DFT results

At the HSE06+D3(BJ) level, Hf3Zr2SSe9 [P3m1] shows a computed widest band gap in the vicinity of the Fermi level of 1.032 eV and a computed energy gap between occupied and unoccupied states of 1.032 eV.
At the DSH level, Te replacing Al (TeAl) (site 3 of 3) in Al₄CO₄ [Cmc2₁, #36] (sublattice concentration 1/24) shows a computed widest band gap in the vicinity of the Fermi level of 3.265 eV, a computed energy gap between occupied and unoccupied states of 3.265 eV, a total spin magnetic moment of the cell of 1 μB and a max. atomic spin moment ms of 0.183 μB.
According to HSE06, As replacing P (AsP) (site 1 of 2) in Al₃P₂Sb [P3m1, #156] (sublattice concentration 1/18) has a computed widest band gap in the vicinity of the Fermi level of 0.969 eV and a computed energy gap between occupied and unoccupied states of 0.969 eV.
According to GW (G₀W₀@r2SCAN), Mg2HgZn2Te5 [Imm2] has a computed widest band gap in the vicinity of the Fermi level of 1.877 eV and a computed energy gap between occupied and unoccupied states of 1.877 eV.
According to LDA, Te replacing Sn (TeSn) in 4H-SnS₂ (sublattice concentration 1/18) has a computed widest band gap in the vicinity of the Fermi level of 0.728 eV and a computed energy gap between occupied and unoccupied states of 0.728 eV. In the lab, undoped SnS2 (4-layer polytype, P63mc) shows a band gap of 2.22 eV (optical absorption).
At the r2SCAN0 level, Ta substituting for Mo (site 1 of 2) in LiAlMo2O8 [P-1] (1 in 8) (remark: doubtful) shows a computed widest band gap in the vicinity of the Fermi level of 3.898 eV.
According to HSE06, the lithium nickel fluoride LiNiF₃ [R-3, #148] has a computed widest band gap in the vicinity of the Fermi level of 6.379 eV, a computed energy gap between occupied and unoccupied states of 6.379 eV and a max. atomic spin moment ms of 1.782 μB.
At the PBEsol level, Se substituting for Sb in InAl3P2Sb2 [Cmm2] (1 in 8) shows a computed widest band gap in the vicinity of the Fermi level of 0.315 eV and a computed energy gap between occupied and unoccupied states of 0.000 eV.
At the LDA level, Pb2O3 [R-3] shows a computed widest band gap in the vicinity of the Fermi level of 1.126 eV and a computed energy gap between occupied and unoccupied states of 1.126 eV.
According to HSE06, H substituting for O (next to 1 Cu and 2 Mo) in CuMoO4-III [P-1] (6.25% H) (remark: not the ground state; doubtful) has a computed widest band gap in the vicinity of the Fermi level of 1.123 eV.
At the optB88-vdW level, the calcium bismuth selenide Ca₂Bi₂Se₅ [P-3m1, #164] shows a computed widest band gap in the vicinity of the Fermi level of 0.895 eV and a computed energy gap between occupied and unoccupied states of 0.895 eV.
At the HSE06 level, a neutral O interstitial in LaScGe2O7 [C2] (33-atom cell) shows a computed widest band gap in the vicinity of the Fermi level of 5.221 eV and a computed energy gap between occupied and unoccupied states of 5.221 eV.
According to HSEsol, Se replacing Te (SeTe) (site 2 of 2) in BiTe₂Br₄ [P-1, #2] (sublattice concentration 1/8) has a computed widest band gap in the vicinity of the Fermi level of 1.400 eV and a computed energy gap between occupied and unoccupied states of 1.400 eV.
According to PBE0, Si replacing O (SiO) (site 4 of 4) in monoclinic LaTaO₄ (sublattice concentration 1/16) has a computed widest band gap in the vicinity of the Fermi level of 2.747 eV and a computed energy gap between occupied and unoccupied states of 2.304 eV.
According to B3LYP, CuIn₃P₂S₂ [P-4m2, #115] has a computed widest band gap in the vicinity of the Fermi level of 1.253 eV and a computed energy gap between occupied and unoccupied states of 1.253 eV.
According to HSE06, Si replacing N (SiN) (6-fold site) in barium hafnium nitride BaHfN₂ [P4/nmm, #129] (sublattice concentration 1/16) has a computed widest band gap in the vicinity of the Fermi level of 0.648 eV, a computed energy gap between occupied and unoccupied states of 0.000 eV, a total spin magnetic moment of the cell of 1 μB and a max. atomic spin moment ms of 0.344 μB. Experimentally, undoped BaHfN2 (P4/nmm) has a band gap of 2.17 eV (polycrystal, optical absorption edge).
According to vdW-DF-cx, Hf₂Zr₂SSe₇ [P3m1, #156] has a computed widest band gap in the vicinity of the Fermi level of 0.347 eV and a computed energy gap between occupied and unoccupied states of 0.347 eV.
At the HSEsol level, a neutral Te vacancy (VTe) (5-fold site) in barium calcium zinc telluride BaCaZnTe₃ [Cmcm, #63] (36-atom simulation cell) shows a computed widest band gap in the vicinity of the Fermi level of 1.874 eV and a computed energy gap between occupied and unoccupied states of 1.874 eV.
At the HSE06 level, a neutral Al self-interstitial (Alᵢ) in yttrium aluminum oxide Y₄Al₄O₁₁ [Pm, #6] (38-atom simulation cell) shows a computed widest band gap in the vicinity of the Fermi level of 1.262 eV, a computed energy gap between occupied and unoccupied states of 1.131 eV, a total spin magnetic moment of the cell of 1 μB and a max. atomic spin moment ms of 0.071 μB.
According to r2SCAN+D3(BJ), the zirconium molybdenum oxide ZrMo₂O₈ [P-3m1, #164] has a computed widest band gap in the vicinity of the Fermi level of 3.626 eV and a computed energy gap between occupied and unoccupied states of 3.626 eV.
At the TM level, ScZnRhO4 [Imma] shows a computed widest band gap in the vicinity of the Fermi level of 0.887 eV and a computed energy gap between occupied and unoccupied states of 0.887 eV.
According to PBEsol, InAl₃PAs₃ [P3m1, #156] has a computed widest band gap in the vicinity of the Fermi level of 1.000 eV and a computed energy gap between occupied and unoccupied states of 1.000 eV.
At the HSE06 level, P replacing Sb (PSb) in lanthanum gold antimonide La₃Au₃Sb₄ [I-43d, #220] (sublattice concentration 1/16) shows a computed widest band gap in the vicinity of the Fermi level of 0.938 eV and a computed energy gap between occupied and unoccupied states of 0.938 eV. Experiment gives undoped La3Au3Sb4 (I-43d) a band gap of 0.15 eV (polycrystal, optical reflectivity).
At the HSE06 level, the strontium calcium lead telluride SrCaPb₂Te₄ [P2/m, #10] shows a computed widest band gap in the vicinity of the Fermi level of 2.077 eV and a computed energy gap between occupied and unoccupied states of 2.077 eV.
According to PBEsol, Se replacing Te (SeTe) (site 1 of 3) in MgCdSTe [P3m1, #156] (sublattice concentration 1/12) has a computed widest band gap in the vicinity of the Fermi level of 0.604 eV and a computed energy gap between occupied and unoccupied states of 0.604 eV.
According to r2SCAN-L, neutral interstitial H (Hᵢ) in mercury manganese oxide HgMnO₃ [R-3, #148] (30-atom simulation cell) (remark: doubtful) has a computed widest band gap in the vicinity of the Fermi level of 0.411 eV.
At the RS-DDH level, Au substituting for Mg in MgC2 [P42/mnm] (6.25% Au) (remark: doubtful) shows a computed widest band gap in the vicinity of the Fermi level of 2.241 eV.
According to HSE06, Sn substituting for Ga in Sc3GaN4 [C2/m] (1 in 4) has a computed widest band gap in the vicinity of the Fermi level of 1.637 eV and a computed energy gap between occupied and unoccupied states of 0.000 eV.
At the HISS level, a sheet of YSiTe3 shows a computed widest band gap in the vicinity of the Fermi level of 2.028 eV and a computed energy gap between occupied and unoccupied states of 2.028 eV.
At the HSE06+D3(BJ) level, neutral antisite Sn on the Ti sublattice (SnTi) (site 2 of 2) in Ti₂Sn₃S₈Se₂ [P3m1, #156] (45-atom simulation cell) (remark: doubtful) shows a computed widest band gap in the vicinity of the Fermi level of 0.319 eV and a computed energy gap between occupied and unoccupied states of 0.319 eV.
At the PBEsol level, Sb replacing Se (SbSe) (4-fold site) in cesium yttrium zinc selenide CsYZnSe₃ [Cmcm, #63] (sublattice concentration 1/18) shows a computed widest band gap in the vicinity of the Fermi level of 1.700 eV and a computed energy gap between occupied and unoccupied states of 0.000 eV. Measurements on undoped CsYZnSe3 (Cmcm) find a band gap of 2.29 eV ((001) face, optical).
At the DD-PBE0 level, CdZn2S2Te [P3m1] shows a computed widest band gap in the vicinity of the Fermi level of 1.270 eV and a computed energy gap between occupied and unoccupied states of 1.270 eV.